With r²SCAN, we obtain for Y4C2SBrCl (P63mc) a volume of 22.4 Å³ per atom.

With DFT-LDA, we obtain for CoGa2 (Fm-3m, cubic) a volume of 14.1 Å³ per atom.

With HSE06+D3, we obtain for PdCrSe3 (P2/m, monoclinic) a volume of 19.4 Å³ per atom.

Calculations on CaCr2O4 (C2/m) with r2SCAN+U yield a volume of 11.7 Å³ per atom. In the lab, CaCr2O4 (Pmmn) shows a volume of 11.79 Å³/atom (diffraction).

Calculations on V4O9(OH) (Aem2, orthorhombic) with r2SCAN+U yield a formation energy of -2.17 eV per atom.

With r²SCAN, we obtain for WReB4 (P-6m2, hexagonal) a net magnetic moment of 0.00 μB per atom.

With r2SCANh, we obtain for Rb3Au3Bi2 (R-3m, rhombohedral) a net magnetic moment of 0.00 μB per atom.

Calculations on La2Te3 (I-42d) with r2SCAN+rVV10 yield a formation energy of -1.87 eV per atom. Experiment gives La2Te3 (I-43d) a formation enthalpy of -784.9 kJ/mol.

Calculations on MgNiSi2O6 (P21/c) with r2SCAN+U yield a formation energy of -2.76 eV per atom.

With r²SCAN, we obtain for CsAs2Cl7 (Pnma, orthorhombic) a formation energy of -1.13 eV per atom.

With r²SCAN, we obtain for NbVO5 (Cm, monoclinic) a shear modulus of 45 GPa and a Young's modulus of 120 GPa.

With r²SCAN, we obtain for V2FeIr (P4/nmm, tetragonal) a volume of 13.1 Å³ per atom.

Calculations on the (112) surface of LaMoN3 (Pna21) with r²SCAN (remark: may be polar) yield a surface energy of 1.38 J/m².

Calculations on Hf4CoPd11 (C2/m, monoclinic) with r²SCAN (remark: the magnetic order is undecided) yield a net magnetic moment of 0.06 μB per atom.

With r2SCAN+rVV10, we obtain for CuTiSbS4 (Pnma, orthorhombic) a formation energy of -0.80 eV per atom.

Calculations on Mn2SiO4 (Fddd) with r2SCAN+U+rVV10 yield a volume of 11.2 Å³ per atom. As measured, Mn2SiO4 (Pnma) has a volume of 11.62 Å³/atom (diffraction).